## tin dichloride difluoride (SnCl2F2) (space group #71)
HSE06 results
computed band gap: 3.33 eV

## boron monosulfide (BS) (space group #84)
HSE06 results
computed band gap: 2.74 eV
expt.: BS (rhombohedral layered r-BS, R-3m): band gap = 3.1 eV (powder, 300 K, UV-visible absorption spectroscopy)

## LiAgAs2Te4 (space group #12)
DD-r2SCANH with spin-orbit coupling results
computed band gap: 0.66 eV

## ZnSb2 (space group #136)
r2SCAN+rVV10 results
computed band gap: 0.17 eV

## BaHgS2 (space group #26)
r2SCAN+rVV10 results
computed band gap: 1.52 eV

## PbBrCl (space group P4/nmm)
HSE06 results
computed band gap: 3.69 eV

## NaAgI2 (space group #156)
HSE06 results
computed band gap: 3.08 eV

## ZnGaSiN3 (space group #9)
HSE06 results
computed band gap: 4.26 eV

## Na2PtS2 (space group #12)
r2SCAN+rVV10 results
computed band gap: 1.16 eV

## chalcopyrite CuGaS2 (space group I-42d)
DD-r2SCANH with spin-orbit coupling results
computed band gap: 2.23 eV
expt.: band gap = 2.43 eV (chalcopyrite, 300 K)

## Tl3ScCl6 (space group Fm-3m)
HSE06 results
computed band gap: 3.79 eV

## Pb2GaNbO6 (space group R3)
HSE06 results
computed band gap: 3.71 eV

## LiSCN (space group Pmn21)
HSE06 results
computed band gap: 4.23 eV

## CePtSn (space group #216)
HSE06 results
computed band gap: 0.72 eV

## LuBi2S4Cl (space group #12)
HSE06 results
computed band gap: 2.47 eV

## SnBrF3 (space group #36)
HSE06 results
computed band gap: 2.24 eV

## O-form diphosphorus pentoxide
HSE06 results
computed band gap: 7.63 eV
expt.: P2O5 (amorphous): optical gap = 8.6 eV (UV absorption edge)

## KBi3O4I2 (space group Cm)
HSE06 results
computed band gap: 2.71 eV

## K2BrClF2 (space group I4mm), start: r²SCAN
GW (G0W0@r2SCAN) results
computed band gap: 6.64 eV

## K2Sn(BO3)2 (space group R-3m)
r2SCAN+rVV10 results
computed band gap: 3.18 eV

## MgZrN2 (space group #141)
DD-r2SCANH with spin-orbit coupling results
computed band gap: 1.75 eV

## LiH4Cl5 (space group #82)
r2SCAN results
computed band gap: 6.18 eV

## Tl2BeSiTe4 (space group #121)
r2SCAN+rVV10 results
computed band gap: 0.64 eV

## CuZrTaS5 (space group #11)
HSE06 results
computed band gap: 0.85 eV

## LaAl3 (space group Pm-3m), no spin
r2SCAN+rVV10 results
computed band gap: 0.00 eV

## Hg3BrF5 (space group #8)
HSE06 results
computed band gap: 1.79 eV

## ReAlSi (space group #107)
r2SCAN results
computed band gap: 0.43 eV

## orthorhombic barium iodide
r2SCAN+rVV10 results
computed band gap: 3.65 eV

## PtSn3SiO4 (space group R3m)
r2SCAN+rVV10 results
computed band gap: 0.51 eV

## TlSr2BiS4 (space group #11)
r2SCAN+rVV10 results
computed band gap: 1.27 eV

## KTmS2 (space group #166)
HSE06 results
remark: 4f levels left out
computed band gap: 3.32 eV

## potassium tetratungstate (K2W4O13) (space group #168)
HSE06 results
computed band gap: 3.52 eV